DFT-PBEsol predicts that monoclinic BiTaO₄ in No. 15 has a ΔE_f of -2.30 eV atom⁻¹.
DFT-PBEsol predicts that monoclinic ordered Sn₀.₂₅Ge₀.₇₅Se in No. 8 has a cell length a of 11.38 Å, a unit-cell edge length b of 7.990 Å, a c-axis lattice parameter of 4.038 Å, a ρ_calc of 5.904 g/cm3, a mean NN distance of 2.698 Å and an interaxial angle β in the conventional cell of 91.07 degrees.
DFT-PBE gives Pt2Pd4GeSi2 in Amm2 (-1.6% uniaxial strain along [001]) a maximum first-shell bond length around platinum of 3.266 Å and an average strain perpendicular to the loading direction of 0.620 %.
DFT-PBEsol gives monoclinic CsSrCl₃ in No. 8 (uniaxial strain ε = +0.75% along [100]) a cell length a of 8.017 Å, a unit-cell edge length b of 7.900 Å, a c-axis lattice parameter of 5.635 Å, a ρ_calc of 3.042 g/cm3, a mean NN distance of 2.979 Å and a smallest first-neighbour distance of cesium of 3.658 Å.
hybrid DFT (HSE06) gives a sheet of Ge₂SbAlS₅ (in-plane strain: -0.8%, biaxial) a calculated minimum direct energy gap of 1.041 eV.
DFT (LDA) gives L12 Ni3Ge in Pm-3m a lowest q = 0 optical phonon frequency ν_opt (minus sign if imaginary) of 178.1 cm⁻¹.
SevenNet-0 (machine-learned potential) gives rhombohedral InGa₂AlO₆ in No. 146 an elastic constant C44 of 60.38 GPa, a VRH Poisson's ratio of 0.324, a polycrystalline P-wave velocity of 6.842 km s⁻¹, a v_t (polycrystal) of 3.492 km s⁻¹ and a Θ_D (elastic) of 532.0 K.
DFT (LDA) gives orthorhombic TaW₃O₈ in No. 47 a density of states N(E) averaged over approximately E_F ± 0.4 eV of 0.391 states/eV per atom.
DFT-PBE predicts that GaAlO3 in R3m has a volume per atom of 11.3 Å^3/atom.
DFT-PBEsol gives V2TaNbO8 in C2/m (+3% uniaxial strain along [100]) a density of states N(E) averaged over approximately E_F ± 0.4 eV of 0.521 states/eV per atom, a spin polarisation near the Fermi level of 86.05 % and a maximum local spin moment of 1.655 μB.
DFT-PBEsol predicts that tetragonal Pb₂HfSnO₆ in No. 123 (under an applied pressure of 8 GPa) has a dilatation ΔV/V of -4.120 %.
PBEsol+U predicts that ScBi2FeO6 in R3 (+2% biaxial strain in the (0001) plane, other dimensions held) has a hole conductivity effective mass (directional harmonic mean) of 1.308 mₑ, a maximum local spin moment of 4.204 μB, a strain energy E_s of 11.54 meV/atom and a mean biaxial stress (tension positive) of 6.790 GPa.
SevenNet-0+D3(BJ) (machine-learned potential) predicts that monoclinic ordered Zr₀.₂₅Ti₀.₇₅O₂ in No. 8 (under biaxial strain of +3% in the (010) plane, other dimensions fixed) has a strain energy E_s of 22.86 meV/atom and a mean biaxial stress (tension positive) of 9.059 GPa.
DFT (LDA) gives monoclinic InGaAl₂O₆ in No. 8 (uniaxial strain ε = +0.5% along [001]) an electron band mass of 0.30 mₑ.
DFT (r2SCAN) gives B2 YRh an elastic constant C44 of 37.85 GPa, a VRH Poisson's ratio of 0.358, a polycrystalline P-wave velocity of 4.554 km s⁻¹, a v_t (polycrystal) of 2.140 km s⁻¹ and a Θ_D (elastic) of 264.6 K.
CHGNet 0.3.0+D3(BJ) (machine-learned potential) gives cubic perovskite KCdF₃ a volume per atom of 17.4 Å^3/atom. Experiment gives KCdF3 (Pnma) a volume of 16.13 Å³/atom (diffraction).